DFT results

At the r2SCAN level, Li8Cu (I4/mmm) (-1% biaxial strain in the (100) plane) (remark: doubtful) shows a c of 4.090 Å and a longest Cu bond length in the first coordination shell of 2.835 Å. At the HSE06 level, ScTe (P6<sub>3</sub>/mmc) (-1% biaxial strain parallel to (0001)) shows a volume of 24.8 A^3/atom. In the lab, unstrained ScTe (P63/mmc) shows a volume of 24.71 Å³/atom (293 K, diffraction).